Compound & Symmetry & System & experiment & Method & Remark & Result \\
\hline
SnGeSi2O8 & I-4m2 & - & - & PBE & doubtful: it includes the strain energy of another functional's geometry & formation energy -1.85 eV per atom \\
Sc$_2$YN$_3$ & P-3m1, no. 164 & - & - & PBEsol & - & density 5.019 g/cm³; mean distance to the nearest neighbour 2.285 Å; lattice constant a 3.254 Å; lattice constant c 15.94 Å; mean distance from the Y site to its 6 nearest neighbours 2.366 Å \\
RhCu$_3$Al$_8$ & C2, no. 5 & - & - & r2SCAN & - & density of states within about 0.4 eV of the Fermi level 0.335 states/eV per atom \\
HfZrO$_4$ & I4$_1$/a, no. 88 & - & - & PBEsol & - & energy relative to the I-4m2 structure -9.92 meV/atom \\
Li$_5$Cl$_4$Br & I4/mmm, no. 139 & - & - & PBEsol & - & hole mass (harmonic mean over directions) 0.953 m_e; shear modulus (Hill average) 22.20 GPa; Young's modulus (Hill average) 54.45 GPa; elastic constant C11 63.87 GPa; elastic constant C12 15.72 GPa \\
HfSi2O6 & C222 & - & - & PBE & - & density 3.542 g/cm³; mean distance to the nearest neighbour 1.664 Å; lattice constant a 5.211 Å; lattice constant b 9.892 Å; lattice constant c 6.016 Å; mean distance from the Hf site to its 4 nearest neighbours 1.941 Å \\
LiPb$_2$O$_6$I & Fm-3m, no. 225 & biaxial ε$_∥$ = +3%, (111) plane & - & PBEsol & doubtful & hole mass (harmonic mean over directions) 1.741 m_e \\
beta-AgBiSe$_2$ & - & [0001] axis strained uniaxially by +1.5% & unstrained AgBiSe2 (P-3m1): band gap 0.6 eV (at an unstated temperature) & PBE & - & calculated band gap 0.24 eV \\
rock-salt PbSe & Fm-3m & -0.8% biaxial strain in the (110) plane & unstrained PbSe (clausthalite, cubic, Fm-3m): density 8.1 g/cm³ (single crystal) & PBEsol & - & density 8.464 g/cm³; mean distance to the nearest neighbour 3.025 Å; shortest distance from Se to its first shell of neighbours 3.025 Å; longest distance from Se to its first shell of neighbours 3.046 Å; strain normal to the (110) plane 0.602 % \\
BiRuTi$_2$O$_6$ & R3, no. 146 & - & - & SevenNet-l3i5 (machine-learned potential) & - & elastic constant C44 44.04 GPa; Poisson's ratio (Hill average) 0.388; longitudinal speed of sound in a polycrystal 5.287 km/s; transverse speed of sound in a polycrystal 2.262 km/s; elastic Debye temperature 335.6 K \\
InAlAsSb & Pmm2, no. 25 & biaxial ε$_∥$ = +2.4%, (001) plane & - & PW91 & without LO-TO splitting & highest zone-center phonon frequency 303 cm⁻¹ \\
Ru & - & - & shear modulus 170 GPa (hexagonal, 293 K), Young's modulus 413.8 GPa (hcp), C11 576.3 GPa, C12 187.8 GPa (hcp, single crystal, 298 K), C13 168.2 GPa (hcp, single crystal, 298 K), C33 640.5 GPa (hexagonal, single crystal, 293 K, ultrasonic) & PET-OMat-S (machine-learned potential) & - & shear modulus (Hill average) 176.9 GPa; Young's modulus (Hill average) 442.3 GPa; elastic constant C11 537.4 GPa; elastic constant C12 171.6 GPa; elastic constant C13 157.9 GPa; elastic constant C33 604.4 GPa \\